DFT results

crystal & symmetry & system & method & remark & result & experiment \\
\hline
SrLa$_{2}$RuO$_{6}$ & R$\bar{3}$ & - & SevenNet-l3i5 (machine-learned potential) & - & formation energy from the elements -2.52 eV/atom & - \\
YIn$_{3}$AlN$_{5}$ & R3m & - & HISS & - & calculated smallest valence-to-conduction band gap at the same k-point 2.022 eV; hole effective mass (harmonic mean over directions) 0.572 m_e & - \\
Cu$_{3}$SbS$_{4}$ & P$\bar{4}$3m & chemically ordered, P$\bar{4}$3m & r²SCAN & - & volume 19.4 Å^3/atom & Cu3SbS4 (I-42m): volume = 19.55 Å³/atom (diffraction) \\
calcite-type FeBO$_{3}$ & - & under uniaxial strain of -1% in the [0001] direction & r²SCAN & - & mean transverse strain ε$_{trans}$ 0.208 % & - \\
FePt3 & I4/mmm & - & r2SCAN+rVV10 & - & volume 14.5 Å^3/atom & FePt3 (Pm-3m): volume = 14.42 Å³/atom (diffraction) \\
In$_{3}$S$_{4}$ & C2/m & - & LDA & - & electronic density of states near the Fermi level (within about 0.2 eV) 0.178 states/eV per atom; relative energy E$_{rel}$ (reference: Fd$\bar{3}$m structure) -0.07 meV/atom & - \\
UCuSn & P6$_{3}$/mmc & +3% (0001) biaxial strain & r²SCAN & - & volume 20.9 Å^3/atom & - \\
Co$_{4}$FePtNi$_{12}$ & P$\bar{1}$ & under uniaxial strain of +2% in the [100] direction & PBEsol & - & maximum first-shell bond length around nickel 2.556 angstrom; mean transverse strain ε$_{trans}$ -0.542 % & - \\
TiNbRu$_{2}$Co$_{2}$ & Imm2 & +2.25% (010) biaxial strain & r²SCAN & - & electronic density of states near the Fermi level (within about 0.2 eV) 1.215 states/eV per atom; strain-induced change in total energy 16.11 meV/atom; average in-plane normal stress (+ tensile, − compressive) 8.073 GPa & - \\
LaIrH$_{6}$ & R$\bar{3}$m & - & TM & - & volume 9.0 Å^3/atom & - \\
UPd2Ga3 & P6/mmm & - & HISS & not the ground state & calculated electronic band gap 0.00 eV & - \\
C$_{2}$H$_{4}$O$_{2}$SSe & Pc & - & PBEsol & - & hole effective mass (harmonic mean over directions) 1.658 m_e & - \\
Ag$_{3}$Sn & P6$_{3}$/mmc & - & AM05 & doubtful: it includes the strain energy of another functional's geometry & formation energy from the elements -0.04 eV/atom & Ag3Sn (Pmmn): formation enthalpy = -18.8 kJ/mol (extrapolated from measurements at 327 to 427 K, at 298 K, by electromotive force measurements) \\
La3TiO & Pm-3m & - & PBEsol+DMFT & - & calculated electronic band gap 0.00 eV & - \\
Ti$_{5}$Ir$_{7}$ & P$\bar{3}$m1 & - & PBEsol & - & calculated electronic band gap 0.00 eV & - \\
Ba$_{3}$GeAlSn$_{2}$ & Imm2 & - & PBEsol & - & volume 33.5 Å^3/atom & - \\